{"formula": "Zn2SiSe4", "sg": "I-42m, no. 121", "xc": "r²SCAN+rVV10", "phononic thermal conductivity κ_ph parallel to the crystallographic a axis at room temperature from the BTE at the r2SCAN level [W m-1 K-1]": 6.54, "b-axis lattice thermal conductivity at room temperature from the Boltzmann transport equation with r2SCAN [W m-1 K-1]": 6.54, "c-axis κ_lat at room temperature from first-principles Boltzmann transport (r²SCAN) [W m-1 K-1]": 10.01, "phonon MFP at 50% of cumulative κ_L at room temperature from the Boltzmann transport equation with r2SCAN [nm]": 90.1, "κ_L (avg., isotopically pure, 300 K, r2SCAN-BTE) [W m-1 K-1]": 7.93, "relative weight of four-phonon processes in the scattering of heat-conducting phonons at room temperature (r2SCAN Boltzmann transport) [%]": 8.9}
{"formula": "Y2IrO6", "sg": "P21/c", "xc": "DFT (r2SCAN)", "remark": "without scattering by spins", "phononic thermal conductivity κ_ph parallel to the crystallographic a axis at room temperature from the BTE at the r2SCAN level [W m-1 K-1]": 4.00, "b-axis lattice thermal conductivity at room temperature from the Boltzmann transport equation with r2SCAN [W m-1 K-1]": 4.88, "c-axis κ_lat at room temperature from first-principles Boltzmann transport (r²SCAN) [W m-1 K-1]": 2.60, "κ_L (avg., isotopically pure, 300 K, r2SCAN-BTE) [W m-1 K-1]": 3.75, "phonon thermal conductivity κ_ph in the direction where it is highest, from the Boltzmann equation with r2SCAN at room temperature [W m-1 K-1]": 4.88}
{"formula": "zinc-blende ZnS", "lab value": "thermal conductivity 27 W/(m K) (m-ZnS grade)", "xc": "r²SCAN+rVV10", "phononic thermal conductivity κ_ph parallel to the crystallographic a axis at room temperature from the BTE at the r2SCAN level [W m-1 K-1]": 38.64, "b-axis lattice thermal conductivity at room temperature from the Boltzmann transport equation with r2SCAN [W m-1 K-1]": 38.64, "c-axis κ_lat at room temperature from first-principles Boltzmann transport (r²SCAN) [W m-1 K-1]": 38.64, "phonon MFP at 50% of cumulative κ_L at room temperature from the Boltzmann transport equation with r2SCAN [nm]": 303.4, "κ_L (avg., isotopically pure, 300 K, r2SCAN-BTE) [W m-1 K-1]": 44.46, "relative weight of four-phonon processes in the scattering of heat-conducting phonons at room temperature (r2SCAN Boltzmann transport) [%]": 20.4}
{"formula": "LaPr3Al4O12", "sg": "R32", "xc": "DFT (r2SCAN)", "phononic thermal conductivity κ_ph parallel to the crystallographic a axis at room temperature from the BTE at the r2SCAN level [W m-1 K-1]": 7.18, "b-axis lattice thermal conductivity at room temperature from the Boltzmann transport equation with r2SCAN [W m-1 K-1]": 7.18, "c-axis κ_lat at room temperature from first-principles Boltzmann transport (r²SCAN) [W m-1 K-1]": 9.89, "phonon MFP at 50% of cumulative κ_L at room temperature from the Boltzmann transport equation with r2SCAN [nm]": 4.5, "κ_L (avg., isotopically pure, 300 K, r2SCAN-BTE) [W m-1 K-1]": 8.09, "relative weight of four-phonon processes in the scattering of heat-conducting phonons at room temperature (r2SCAN Boltzmann transport) [%]": 7.8}
{"formula": "Ba2TeI2", "sg": "P-3m1, no. 164", "xc": "r²SCAN+rVV10", "phononic thermal conductivity κ_ph parallel to the crystallographic a axis at room temperature from the BTE at the r2SCAN level [W m-1 K-1]": 1.11, "b-axis lattice thermal conductivity at room temperature from the Boltzmann transport equation with r2SCAN [W m-1 K-1]": 1.11, "c-axis κ_lat at room temperature from first-principles Boltzmann transport (r²SCAN) [W m-1 K-1]": 0.67, "phonon MFP at 50% of cumulative κ_L at room temperature from the Boltzmann transport equation with r2SCAN [nm]": 11.8, "κ_L (avg., isotopically pure, 300 K, r2SCAN-BTE) [W m-1 K-1]": 0.96, "relative weight of four-phonon processes in the scattering of heat-conducting phonons at room temperature (r2SCAN Boltzmann transport) [%]": 11.8}
{"formula": "thortveitite-type In2Si2O7", "xc": "DFT (r2SCAN)", "phononic thermal conductivity κ_ph parallel to the crystallographic a axis at room temperature from the BTE at the r2SCAN level [W m-1 K-1]": 8.98, "b-axis lattice thermal conductivity at room temperature from the Boltzmann transport equation with r2SCAN [W m-1 K-1]": 7.90, "c-axis κ_lat at room temperature from first-principles Boltzmann transport (r²SCAN) [W m-1 K-1]": 10.51, "phonon MFP at 50% of cumulative κ_L at room temperature from the Boltzmann transport equation with r2SCAN [nm]": 57.3, "κ_L (avg., isotopically pure, 300 K, r2SCAN-BTE) [W m-1 K-1]": 9.23, "relative weight of four-phonon processes in the scattering of heat-conducting phonons at room temperature (r2SCAN Boltzmann transport) [%]": 12.2}
{"formula": "Y7Pt2Se2", "sg": "Imm2, no. 44", "xc": "r²SCAN+rVV10", "remark": "without scattering by electrons; metallic, and in good metals electrons carry most of the heat; the lattice part leaves out scattering by electrons, so may be too high", "phononic thermal conductivity κ_ph parallel to the crystallographic a axis at room temperature from the BTE at the r2SCAN level [W m-1 K-1]": 1.83, "b-axis lattice thermal conductivity at room temperature from the Boltzmann transport equation with r2SCAN [W m-1 K-1]": 1.21, "c-axis κ_lat at room temperature from first-principles Boltzmann transport (r²SCAN) [W m-1 K-1]": 1.04, "κ_L (avg., isotopically pure, 300 K, r2SCAN-BTE) [W m-1 K-1]": 1.37, "phonon thermal conductivity κ_ph in the direction where it is highest, from the Boltzmann equation with r2SCAN at room temperature [W m-1 K-1]": 1.83}
{"formula": "Na4Sr2MgSi2N6", "sg": "C2/m", "xc": "DFT (r2SCAN)", "phononic thermal conductivity κ_ph parallel to the crystallographic a axis at room temperature from the BTE at the r2SCAN level [W m-1 K-1]": 4.50, "b-axis lattice thermal conductivity at room temperature from the Boltzmann transport equation with r2SCAN [W m-1 K-1]": 3.67, "c-axis κ_lat at room temperature from first-principles Boltzmann transport (r²SCAN) [W m-1 K-1]": 4.81, "phonon MFP at 50% of cumulative κ_L at room temperature from the Boltzmann transport equation with r2SCAN [nm]": 33.1, "κ_L (avg., isotopically pure, 300 K, r2SCAN-BTE) [W m-1 K-1]": 4.60, "relative weight of four-phonon processes in the scattering of heat-conducting phonons at room temperature (r2SCAN Boltzmann transport) [%]": 11.0}
{"formula": "La6MoO12", "sg": "R-3, no. 148", "xc": "DFT (r2SCAN)", "phononic thermal conductivity κ_ph parallel to the crystallographic a axis at room temperature from the BTE at the r2SCAN level [W m-1 K-1]": 2.81, "b-axis lattice thermal conductivity at room temperature from the Boltzmann transport equation with r2SCAN [W m-1 K-1]": 2.81, "c-axis κ_lat at room temperature from first-principles Boltzmann transport (r²SCAN) [W m-1 K-1]": 3.69, "phonon MFP at 50% of cumulative κ_L at room temperature from the Boltzmann transport equation with r2SCAN [nm]": 41.9, "κ_L (avg., isotopically pure, 300 K, r2SCAN-BTE) [W m-1 K-1]": 3.11, "relative weight of four-phonon processes in the scattering of heat-conducting phonons at room temperature (r2SCAN Boltzmann transport) [%]": 6.0}
{"formula": "CaGeTe2", "sg": "Pm, no. 6", "xc": "DFT (r2SCAN)", "phononic thermal conductivity κ_ph parallel to the crystallographic a axis at room temperature from the BTE at the r2SCAN level [W m-1 K-1]": 3.05, "b-axis lattice thermal conductivity at room temperature from the Boltzmann transport equation with r2SCAN [W m-1 K-1]": 4.62, "c-axis κ_lat at room temperature from first-principles Boltzmann transport (r²SCAN) [W m-1 K-1]": 2.30, "phonon MFP at 50% of cumulative κ_L at room temperature from the Boltzmann transport equation with r2SCAN [nm]": 15.5, "κ_L (avg., isotopically pure, 300 K, r2SCAN-BTE) [W m-1 K-1]": 3.41, "relative weight of four-phonon processes in the scattering of heat-conducting phonons at room temperature (r2SCAN Boltzmann transport) [%]": 12.6}
{"formula": "ordered MgSiAs1.5P0.5", "sg": "C2, no. 5", "xc": "DFT (r2SCAN)", "phononic thermal conductivity κ_ph parallel to the crystallographic a axis at room temperature from the BTE at the r2SCAN level [W m-1 K-1]": 18.01, "b-axis lattice thermal conductivity at room temperature from the Boltzmann transport equation with r2SCAN [W m-1 K-1]": 17.03, "c-axis κ_lat at room temperature from first-principles Boltzmann transport (r²SCAN) [W m-1 K-1]": 17.70, "phonon MFP at 50% of cumulative κ_L at room temperature from the Boltzmann transport equation with r2SCAN [nm]": 219.7, "κ_L (avg., isotopically pure, 300 K, r2SCAN-BTE) [W m-1 K-1]": 17.84, "relative weight of four-phonon processes in the scattering of heat-conducting phonons at room temperature (r2SCAN Boltzmann transport) [%]": 7.6}
{"formula": "ordered Mg0.4Cd0.2Zn0.4Se", "sg": "Imm2, no. 44", "xc": "DFT (r2SCAN)", "phononic thermal conductivity κ_ph parallel to the crystallographic a axis at room temperature from the BTE at the r2SCAN level [W m-1 K-1]": 8.27, "b-axis lattice thermal conductivity at room temperature from the Boltzmann transport equation with r2SCAN [W m-1 K-1]": 5.21, "c-axis κ_lat at room temperature from first-principles Boltzmann transport (r²SCAN) [W m-1 K-1]": 6.97, "phonon MFP at 50% of cumulative κ_L at room temperature from the Boltzmann transport equation with r2SCAN [nm]": 108.3, "κ_L (avg., isotopically pure, 300 K, r2SCAN-BTE) [W m-1 K-1]": 7.05, "relative weight of four-phonon processes in the scattering of heat-conducting phonons at room temperature (r2SCAN Boltzmann transport) [%]": 14.0}
{"formula": "TlLaS2", "sg": "R-3m", "xc": "r²SCAN+rVV10", "phononic thermal conductivity κ_ph parallel to the crystallographic a axis at room temperature from the BTE at the r2SCAN level [W m-1 K-1]": 2.05, "b-axis lattice thermal conductivity at room temperature from the Boltzmann transport equation with r2SCAN [W m-1 K-1]": 2.05, "c-axis κ_lat at room temperature from first-principles Boltzmann transport (r²SCAN) [W m-1 K-1]": 1.16, "phonon MFP at 50% of cumulative κ_L at room temperature from the Boltzmann transport equation with r2SCAN [nm]": 8.5, "κ_L (avg., isotopically pure, 300 K, r2SCAN-BTE) [W m-1 K-1]": 1.76, "relative weight of four-phonon processes in the scattering of heat-conducting phonons at room temperature (r2SCAN Boltzmann transport) [%]": 19.9}
{"formula": "zinc-blende CdS", "sg": "F-43m", "lab value": "CdS (greenockite, P63mc): thermal conductivity 14 W/(m K) (in the basal plane); CdS (phase not stated): thermal conductivity 20 W/(m K) (along c, 300 K, impurities at least 1e16 cm-3)", "xc": "DFT (r2SCAN)", "phononic thermal conductivity κ_ph parallel to the crystallographic a axis at room temperature from the BTE at the r2SCAN level [W m-1 K-1]": 15.20, "b-axis lattice thermal conductivity at room temperature from the Boltzmann transport equation with r2SCAN [W m-1 K-1]": 15.20, "c-axis κ_lat at room temperature from first-principles Boltzmann transport (r²SCAN) [W m-1 K-1]": 15.20, "phonon MFP at 50% of cumulative κ_L at room temperature from the Boltzmann transport equation with r2SCAN [nm]": 171.9, "κ_L (avg., isotopically pure, 300 K, r2SCAN-BTE) [W m-1 K-1]": 16.03, "relative weight of four-phonon processes in the scattering of heat-conducting phonons at room temperature (r2SCAN Boltzmann transport) [%]": 32.3}
{"formula": "antifluorite Mg2Ge", "sg": "Fm-3m, no. 225", "lab value": "thermal conductivity 0.1 W/(cm K) (298 K, modulated Angström method)", "xc": "r²SCAN+rVV10", "phononic thermal conductivity κ_ph parallel to the crystallographic a axis at room temperature from the BTE at the r2SCAN level [W m-1 K-1]": 10.44, "b-axis lattice thermal conductivity at room temperature from the Boltzmann transport equation with r2SCAN [W m-1 K-1]": 10.44, "c-axis κ_lat at room temperature from first-principles Boltzmann transport (r²SCAN) [W m-1 K-1]": 10.44, "phonon MFP at 50% of cumulative κ_L at room temperature from the Boltzmann transport equation with r2SCAN [nm]": 15.0, "κ_L (avg., isotopically pure, 300 K, r2SCAN-BTE) [W m-1 K-1]": 11.17, "relative weight of four-phonon processes in the scattering of heat-conducting phonons at room temperature (r2SCAN Boltzmann transport) [%]": 7.6}
{"formula": "Sr4Se3S", "sg": "R-3m", "xc": "r²SCAN+rVV10", "phononic thermal conductivity κ_ph parallel to the crystallographic a axis at room temperature from the BTE at the r2SCAN level [W m-1 K-1]": 9.09, "b-axis lattice thermal conductivity at room temperature from the Boltzmann transport equation with r2SCAN [W m-1 K-1]": 9.09, "c-axis κ_lat at room temperature from first-principles Boltzmann transport (r²SCAN) [W m-1 K-1]": 8.32, "phonon MFP at 50% of cumulative κ_L at room temperature from the Boltzmann transport equation with r2SCAN [nm]": 33.0, "κ_L (avg., isotopically pure, 300 K, r2SCAN-BTE) [W m-1 K-1]": 9.09, "relative weight of four-phonon processes in the scattering of heat-conducting phonons at room temperature (r2SCAN Boltzmann transport) [%]": 12.0}
{"formula": "ZrGeTe3", "sg": "Pnma, no. 62", "xc": "r²SCAN+rVV10", "phononic thermal conductivity κ_ph parallel to the crystallographic a axis at room temperature from the BTE at the r2SCAN level [W m-1 K-1]": 0.56, "b-axis lattice thermal conductivity at room temperature from the Boltzmann transport equation with r2SCAN [W m-1 K-1]": 3.76, "c-axis κ_lat at room temperature from first-principles Boltzmann transport (r²SCAN) [W m-1 K-1]": 0.47, "phonon MFP at 50% of cumulative κ_L at room temperature from the Boltzmann transport equation with r2SCAN [nm]": 15.4, "relative weight of four-phonon processes in the scattering of heat-conducting phonons at room temperature (r2SCAN Boltzmann transport) [%]": 9.3, "phonon thermal conductivity κ_ph in the direction where it is highest, from the Boltzmann equation with r2SCAN at room temperature [W m-1 K-1]": 3.76}
{"formula": "AgZn2InTe4", "sg": "I-42m, no. 121", "xc": "r²SCAN+rVV10", "phononic thermal conductivity κ_ph parallel to the crystallographic a axis at room temperature from the BTE at the r2SCAN level [W m-1 K-1]": 3.78, "b-axis lattice thermal conductivity at room temperature from the Boltzmann transport equation with r2SCAN [W m-1 K-1]": 3.78, "c-axis κ_lat at room temperature from first-principles Boltzmann transport (r²SCAN) [W m-1 K-1]": 3.37, "phonon MFP at 50% of cumulative κ_L at room temperature from the Boltzmann transport equation with r2SCAN [nm]": 101.5, "κ_L (avg., isotopically pure, 300 K, r2SCAN-BTE) [W m-1 K-1]": 3.68, "relative weight of four-phonon processes in the scattering of heat-conducting phonons at room temperature (r2SCAN Boltzmann transport) [%]": 23.1}
{"formula": "pyrite-type MgTe2", "sg": "Pa-3", "xc": "r²SCAN+rVV10", "phononic thermal conductivity κ_ph parallel to the crystallographic a axis at room temperature from the BTE at the r2SCAN level [W m-1 K-1]": 4.39, "b-axis lattice thermal conductivity at room temperature from the Boltzmann transport equation with r2SCAN [W m-1 K-1]": 4.39, "c-axis κ_lat at room temperature from first-principles Boltzmann transport (r²SCAN) [W m-1 K-1]": 4.39, "phonon MFP at 50% of cumulative κ_L at room temperature from the Boltzmann transport equation with r2SCAN [nm]": 32.3, "κ_L (avg., isotopically pure, 300 K, r2SCAN-BTE) [W m-1 K-1]": 4.89, "relative weight of four-phonon processes in the scattering of heat-conducting phonons at room temperature (r2SCAN Boltzmann transport) [%]": 22.0}
{"formula": "CdAlSbSe", "sg": "R3m, no. 160", "xc": "r²SCAN+rVV10", "phononic thermal conductivity κ_ph parallel to the crystallographic a axis at room temperature from the BTE at the r2SCAN level [W m-1 K-1]": 9.31, "b-axis lattice thermal conductivity at room temperature from the Boltzmann transport equation with r2SCAN [W m-1 K-1]": 9.31, "c-axis κ_lat at room temperature from first-principles Boltzmann transport (r²SCAN) [W m-1 K-1]": 7.62, "phonon MFP at 50% of cumulative κ_L at room temperature from the Boltzmann transport equation with r2SCAN [nm]": 71.3, "κ_L (avg., isotopically pure, 300 K, r2SCAN-BTE) [W m-1 K-1]": 8.93, "relative weight of four-phonon processes in the scattering of heat-conducting phonons at room temperature (r2SCAN Boltzmann transport) [%]": 20.2}
{"formula": "Ca2In2Te5", "sg": "P-3m1", "xc": "r²SCAN+rVV10", "phononic thermal conductivity κ_ph parallel to the crystallographic a axis at room temperature from the BTE at the r2SCAN level [W m-1 K-1]": 4.14, "b-axis lattice thermal conductivity at room temperature from the Boltzmann transport equation with r2SCAN [W m-1 K-1]": 4.14, "c-axis κ_lat at room temperature from first-principles Boltzmann transport (r²SCAN) [W m-1 K-1]": 0.91, "phonon MFP at 50% of cumulative κ_L at room temperature from the Boltzmann transport equation with r2SCAN [nm]": 41.6, "κ_L (avg., isotopically pure, 300 K, r2SCAN-BTE) [W m-1 K-1]": 3.12, "relative weight of four-phonon processes in the scattering of heat-conducting phonons at room temperature (r2SCAN Boltzmann transport) [%]": 18.3}
{"formula": "ZrCuSiAs-type LaZnAsO", "xc": "DFT (r2SCAN)", "phononic thermal conductivity κ_ph parallel to the crystallographic a axis at room temperature from the BTE at the r2SCAN level [W m-1 K-1]": 7.61, "b-axis lattice thermal conductivity at room temperature from the Boltzmann transport equation with r2SCAN [W m-1 K-1]": 7.61, "c-axis κ_lat at room temperature from first-principles Boltzmann transport (r²SCAN) [W m-1 K-1]": 3.17, "phonon MFP at 50% of cumulative κ_L at room temperature from the Boltzmann transport equation with r2SCAN [nm]": 21.6, "κ_L (avg., isotopically pure, 300 K, r2SCAN-BTE) [W m-1 K-1]": 6.17, "relative weight of four-phonon processes in the scattering of heat-conducting phonons at room temperature (r2SCAN Boltzmann transport) [%]": 7.1}
{"formula": "TiO2", "sg": "P21/m, no. 11", "lab value": "TiO2 (P42/mnm): thermal conductivity 6.5 W/(m K) (in the basal plane, 295 K, time-domain thermoreflectance), thermal conductivity 9.3 W/(m K) (along c, 295 K, time-domain thermoreflectance)", "xc": "DFT (r2SCAN)", "phononic thermal conductivity κ_ph parallel to the crystallographic a axis at room temperature from the BTE at the r2SCAN level [W m-1 K-1]": 9.77, "b-axis lattice thermal conductivity at room temperature from the Boltzmann transport equation with r2SCAN [W m-1 K-1]": 9.69, "c-axis κ_lat at room temperature from first-principles Boltzmann transport (r²SCAN) [W m-1 K-1]": 9.08, "phonon MFP at 50% of cumulative κ_L at room temperature from the Boltzmann transport equation with r2SCAN [nm]": 13.9, "κ_L (avg., isotopically pure, 300 K, r2SCAN-BTE) [W m-1 K-1]": 9.69, "relative weight of four-phonon processes in the scattering of heat-conducting phonons at room temperature (r2SCAN Boltzmann transport) [%]": 7.1}
{"formula": "BaSrO2", "sg": "R-3m", "xc": "DFT (r2SCAN)", "phononic thermal conductivity κ_ph parallel to the crystallographic a axis at room temperature from the BTE at the r2SCAN level [W m-1 K-1]": 3.91, "b-axis lattice thermal conductivity at room temperature from the Boltzmann transport equation with r2SCAN [W m-1 K-1]": 3.91, "c-axis κ_lat at room temperature from first-principles Boltzmann transport (r²SCAN) [W m-1 K-1]": 3.96, "phonon MFP at 50% of cumulative κ_L at room temperature from the Boltzmann transport equation with r2SCAN [nm]": 13.7, "κ_L (avg., isotopically pure, 300 K, r2SCAN-BTE) [W m-1 K-1]": 3.94, "relative weight of four-phonon processes in the scattering of heat-conducting phonons at room temperature (r2SCAN Boltzmann transport) [%]": 12.3}
{"formula": "Ag2CuTaTe4", "sg": "P-42m, no. 111", "xc": "DFT (r2SCAN)", "phononic thermal conductivity κ_ph parallel to the crystallographic a axis at room temperature from the BTE at the r2SCAN level [W m-1 K-1]": 2.37, "b-axis lattice thermal conductivity at room temperature from the Boltzmann transport equation with r2SCAN [W m-1 K-1]": 2.37, "c-axis κ_lat at room temperature from first-principles Boltzmann transport (r²SCAN) [W m-1 K-1]": 3.26, "phonon MFP at 50% of cumulative κ_L at room temperature from the Boltzmann transport equation with r2SCAN [nm]": 123.8, "κ_L (avg., isotopically pure, 300 K, r2SCAN-BTE) [W m-1 K-1]": 2.68, "relative weight of four-phonon processes in the scattering of heat-conducting phonons at room temperature (r2SCAN Boltzmann transport) [%]": 16.3}
{"formula": "CaCu2O4", "sg": "I41/a, no. 88", "xc": "DFT (r2SCAN)", "phononic thermal conductivity κ_ph parallel to the crystallographic a axis at room temperature from the BTE at the r2SCAN level [W m-1 K-1]": 15.06, "b-axis lattice thermal conductivity at room temperature from the Boltzmann transport equation with r2SCAN [W m-1 K-1]": 15.06, "c-axis κ_lat at room temperature from first-principles Boltzmann transport (r²SCAN) [W m-1 K-1]": 20.01, "phonon MFP at 50% of cumulative κ_L at room temperature from the Boltzmann transport equation with r2SCAN [nm]": 59.7, "κ_L (avg., isotopically pure, 300 K, r2SCAN-BTE) [W m-1 K-1]": 16.91, "relative weight of four-phonon processes in the scattering of heat-conducting phonons at room temperature (r2SCAN Boltzmann transport) [%]": 3.6}
{"formula": "LaYO2(O2)", "sg": "Cm", "xc": "DFT (r2SCAN)", "phononic thermal conductivity κ_ph parallel to the crystallographic a axis at room temperature from the BTE at the r2SCAN level [W m-1 K-1]": 9.18, "b-axis lattice thermal conductivity at room temperature from the Boltzmann transport equation with r2SCAN [W m-1 K-1]": 9.16, "c-axis κ_lat at room temperature from first-principles Boltzmann transport (r²SCAN) [W m-1 K-1]": 6.92, "phonon MFP at 50% of cumulative κ_L at room temperature from the Boltzmann transport equation with r2SCAN [nm]": 33.1, "κ_L (avg., isotopically pure, 300 K, r2SCAN-BTE) [W m-1 K-1]": 8.47, "relative weight of four-phonon processes in the scattering of heat-conducting phonons at room temperature (r2SCAN Boltzmann transport) [%]": 4.8}
{"formula": "Li2Ni3F8", "sg": "C2/m", "xc": "DFT (r2SCAN)", "remark": "without scattering by spins", "phononic thermal conductivity κ_ph parallel to the crystallographic a axis at room temperature from the BTE at the r2SCAN level [W m-1 K-1]": 4.96, "b-axis lattice thermal conductivity at room temperature from the Boltzmann transport equation with r2SCAN [W m-1 K-1]": 11.89, "c-axis κ_lat at room temperature from first-principles Boltzmann transport (r²SCAN) [W m-1 K-1]": 12.59, "κ_L (avg., isotopically pure, 300 K, r2SCAN-BTE) [W m-1 K-1]": 9.51, "phonon thermal conductivity κ_ph in the direction where it is highest, from the Boltzmann equation with r2SCAN at room temperature [W m-1 K-1]": 12.59}
{"formula": "Ba2GeSe", "sg": "Cmcm, no. 63", "xc": "r²SCAN+rVV10", "remark": "without scattering by electrons; metallic, and in good metals electrons carry most of the heat; the lattice part leaves out scattering by electrons, so may be too high", "phononic thermal conductivity κ_ph parallel to the crystallographic a axis at room temperature from the BTE at the r2SCAN level [W m-1 K-1]": 4.47, "b-axis lattice thermal conductivity at room temperature from the Boltzmann transport equation with r2SCAN [W m-1 K-1]": 1.44, "c-axis κ_lat at room temperature from first-principles Boltzmann transport (r²SCAN) [W m-1 K-1]": 4.59, "κ_L (avg., isotopically pure, 300 K, r2SCAN-BTE) [W m-1 K-1]": 3.54, "phonon thermal conductivity κ_ph in the direction where it is highest, from the Boltzmann equation with r2SCAN at room temperature [W m-1 K-1]": 4.59}
{"formula": "Ca3(BO3)P", "sg": "P63/mmc, no. 194", "xc": "DFT (r2SCAN)", "phononic thermal conductivity κ_ph parallel to the crystallographic a axis at room temperature from the BTE at the r2SCAN level [W m-1 K-1]": 3.18, "b-axis lattice thermal conductivity at room temperature from the Boltzmann transport equation with r2SCAN [W m-1 K-1]": 3.18, "c-axis κ_lat at room temperature from first-principles Boltzmann transport (r²SCAN) [W m-1 K-1]": 3.64, "phonon MFP at 50% of cumulative κ_L at room temperature from the Boltzmann transport equation with r2SCAN [nm]": 14.4, "κ_L (avg., isotopically pure, 300 K, r2SCAN-BTE) [W m-1 K-1]": 3.39, "relative weight of four-phonon processes in the scattering of heat-conducting phonons at room temperature (r2SCAN Boltzmann transport) [%]": 11.3}
{"formula": "ZnO2", "sg": "Pa-3", "xc": "DFT (r2SCAN)", "phononic thermal conductivity κ_ph parallel to the crystallographic a axis at room temperature from the BTE at the r2SCAN level [W m-1 K-1]": 12.86, "b-axis lattice thermal conductivity at room temperature from the Boltzmann transport equation with r2SCAN [W m-1 K-1]": 12.86, "c-axis κ_lat at room temperature from first-principles Boltzmann transport (r²SCAN) [W m-1 K-1]": 12.86, "phonon MFP at 50% of cumulative κ_L at room temperature from the Boltzmann transport equation with r2SCAN [nm]": 51.2, "κ_L (avg., isotopically pure, 300 K, r2SCAN-BTE) [W m-1 K-1]": 13.15, "relative weight of four-phonon processes in the scattering of heat-conducting phonons at room temperature (r2SCAN Boltzmann transport) [%]": 5.7}
{"formula": "AlGeO3", "sg": "P-31m, no. 162", "xc": "DFT (r2SCAN)", "phononic thermal conductivity κ_ph parallel to the crystallographic a axis at room temperature from the BTE at the r2SCAN level [W m-1 K-1]": 50.61, "b-axis lattice thermal conductivity at room temperature from the Boltzmann transport equation with r2SCAN [W m-1 K-1]": 50.61, "c-axis κ_lat at room temperature from first-principles Boltzmann transport (r²SCAN) [W m-1 K-1]": 33.20, "phonon MFP at 50% of cumulative κ_L at room temperature from the Boltzmann transport equation with r2SCAN [nm]": 208.8, "κ_L (avg., isotopically pure, 300 K, r2SCAN-BTE) [W m-1 K-1]": 46.49, "relative weight of four-phonon processes in the scattering of heat-conducting phonons at room temperature (r2SCAN Boltzmann transport) [%]": 1.6}